Crystal  Space group  Case  experiment  Method  Remark  Result
PbMg₂Se₂Te  Immm  +2.25% strain along [001], no Poisson relaxation  -  GGA-PBEsol  -  theoretical minimum direct band gap 1.113 eV
AgSbO₂  R-3m  -  -  r²SCAN  doubtful  mean density of states in a window of roughly ±0.2 eV centred on EF 0.618 states/eV per atom
C₂H₅N₃O₃  Cc  pressurized to 1 GPa  -  r²SCAN+D3(BJ)  -  longest O–neighbour distance in the first coordination sphere 1.241 Å; relative change in volume ΔV/V0 -4.257 %
Hf2N2Se  P63/mmc  -  -  SevenNet-l3i5 (machine-learned potential)  -  GH 57.23 GPa; aggregate Young's modulus Y (VRH) 152.5 GPa; C11 244.9 GPa; C12 142.2 GPa; C13 94.57 GPa; C33 224.2 GPa
orthorhombic iron disilicide  -  (100) plane strained biaxially by -3%  unstrained FeSi2 (Cmce): hole mass 0.9 m_e (multi-band fit to Udono's measured conductivity)  GGA-PBEsol  -  direction-averaged hole mass mh (harmonic mean) 0.865 m₀; ΔE vs. the undeformed cell 35.22 meV atom⁻¹; mean in-plane stress σ∥ (positive = tensile) -16.24 GPa
MnPSiO  Pmc2₁  -  -  PET-OMat-S (machine-learned potential)  -  cell volume per atom 17.4 Å3/atom
KRbU₂O₆  Fm-3m  uniaxial strain ε = +3% along [111]  -  PBEsol+SOC  doubtful  theoretical VBM–CBM gap 0.00 eV
K₂NaZnF₆  I4/m  -  -  MS0  -  E_form -2.43 eV/atom
MoCo5PtAl  Amm2  -  -  LDA  doubtful: it includes the strain energy of another functional's geometry  E_form -0.17 eV/atom
In4NP2Sb  P3m1  P3m1 order with 30% unlike pairs  -  r²SCAN  -  mean density of states in a window of roughly ±0.4 eV centred on EF 0.105 states/eV per atom; configurational energy relative to the ordered P3m1 structure containing 40% unlike pairs 1.517 meV atom⁻¹
HfTi₂SnS₈  P3m1  pressurized to 1 GPa  -  r²SCAN+D3(BJ)  -  electron band mass 1.02 m₀
K₃BP₂  C2/c  -  -  r²SCAN  -  electron band mass 0.68 m₀
Sr₂Pd₄As₃Sb  P-4m2  -  -  GGA-PBEsol  -  E_form -0.78 eV/atom
fluorite-type lanthanum dihydride  Fm-3m  -  -  LDA  -  mean density of states in a window of roughly ±0.2 eV centred on EF 0.318 states/eV per atom; Fermi-surface average of vF 5.069 10⁵ m/s; GH 32.62 GPa; aggregate Young's modulus Y (VRH) 84.66 GPa; C11 94.49 GPa; C12 57.34 GPa
CoNiSi₂  Pmc2₁  -  -  GGA-PBEsol  -  cell volume per atom 11.6 Å3/atom
LaPt2SbAs  P4/nmm  -  -  PET-OMat-S (machine-learned potential)  without LO-TO splitting  highest Γ-point phonon frequency 204 cm⁻¹